Simulation summary

InGaN2 (R-3m) was studied in optB88-vdW, where its atomic volume equals 11.6 A^3/atom. Within PBE+U, Gd3Ag4Pb4 (C2/m) is found to have a magnetization M of 0.00 μB per atom. Within r²SCAN, Na3BN2 (P21/c) (+1.6% biaxial strain in the (100) plane) is found to have an atomic volume of 13.8 A^3/atom. Experiment gives unstrained Na3BN2 (P21/c) a volume of 13.87 Å³/atom (diffraction). TiRuC (P-62m) was studied in PET-MAD-S 1.6 (machine-learned potential), where its C44 equals 141.0 GPa. Ba3Sc2O6 (I4/mmm) was studied in MACE-MPA-0 (machine-learned potential) (remark: without LO-TO splitting), where its top zone-centre optical mode equals 613 1/cm. Within GGA-PBEsol, IrAgCu (Imm2) (at 3 GPa) is found to have a cell length a of 2.598 angstrom, a lattice parameter b of 3.822 angstrom, a unit-cell parameter c of 8.435 angstrom, a crystallographic density Dx of 14.42 g/cm3, a mean nearest-neighbour distance of 2.598 angstrom and an Ir-site bond length averaged over the 12 nearest neighbours of 2.703 angstrom. Within GGA-PBE, MoCoSi (P-62m) (on the lattice of MoCoGe) is found to have a magnetization M of 0.42 μB per atom. Within r²SCAN, SiO2 (P3121) (+1.2% biaxial strain in the (0001) plane) (remark: without LO-TO splitting) is found to have a top zone-centre optical mode of 1165 1/cm. Experimentally, unstrained SiO2 (P3221) has a highest zone-centre phonon of 1157 cm⁻¹ (1.5 K, infrared reflectivity fit).